Simulation summary

| compound | symmetry | system | experimental value | theory | remark | result |
|---|---|---|---|---|---|---|
| GaIrYb | Pnma, No. 62 | - | - | DFT (r2SCAN) | - | calculated VBM–CBM gap 0.00 eV |
| Sc3SiSe2 | C2/c | neutral Se vacancy | - | DFT (r2SCAN) | - | net moment change per monovacancy (ΔM_vac) 0.00 μ_B |
| La₆N₁₄ThZr₇ | R3̄, No. 148 | - | - | DFT (r2SCAN) | - | magnetic moment per atom 0.00 Bohr magnetons per atom |
| Al₃Fe₄ | I4/mmm, No. 139 | neutral Fe monovacancy (V_Fe) | - | DFT (r2SCAN) | - | net moment change per monovacancy (ΔM_vac) 2.07 μ_B |
| antiperovskite Mn3ZnN | Pm-3m | - | volume 11.88 Å³/atom (diffraction) | DFT (r2SCAN) | - | average volume per atom 12.2 Å3/atom |
| Be4PoSe3 | Pmm2 | - | - | r2SCAN+rVV10 | - | formation energy -0.69 eV atom⁻¹ |
| BiO₇VW | P1̄, No. 2 | (001) surface plane | - | r2SCAN+rVV10 | - | ionization potential (semilocal DFT) 9.40 eV; electron affinity χ from a semilocal functional 7.13 eV |
| Os₂SiTh | Cmcm, No. 63 | (010) surface plane | - | RPBE | - | RPBE E_ads(N₂, molecular) -0.91 eV |
| Al₁₆Ge₂Na₃ | Cmmm, No. 65 | - | - | r2SCAN+rVV10 | - | density 2.80 g/cm^3; signed distance to the hull of all other phases (positive above) 41 meV/atom; energy of cohesion 3.43 eV atom⁻¹; total DOS at the Fermi energy 0.31 per eV per atom |
| Al₂BeO₄ | Pnma, No. 62 | (211) surface plane | - | DFT (r2SCAN) | may be polar | γ_surf 2.29 J m⁻² |
| LiMg2Cd2AlTe6 | C222 | - | - | HSE06+D3 | - | calculated VBM–CBM gap 2.70 eV |
| O₆RbThTiY | P4/nmm, No. 129 | - | - | r2SCAN+rVV10 | - | density 6.40 g/cm^3; signed distance to the hull of all other phases (positive above) 16 meV/atom; energy of cohesion 6.93 eV atom⁻¹ |
| Cd5In6Al4S20 | I-4 | (100) surface | - | r2SCAN+rVV10 | - | γ_surf 0.73 J m⁻² |
| Ba₄NaS₄Si | I4̄, No. 82 | - | - | DFT (r2SCAN) | - | density 3.82 g/cm^3; signed distance to the hull of all other phases (positive above) 47 meV/atom; energy of cohesion 4.48 eV atom⁻¹ |
| Cd₂MgSe₃ | Cmc2₁, No. 36 | - | - | hybrid DFT (HSE06) | - | calculated VBM–CBM gap 2.28 eV |
| AlCuLa₂O₆ | R3̄, No. 148 | element: O | - | DFT (r2SCAN) | - | E_f(V_O) at the surface 0.47 eV |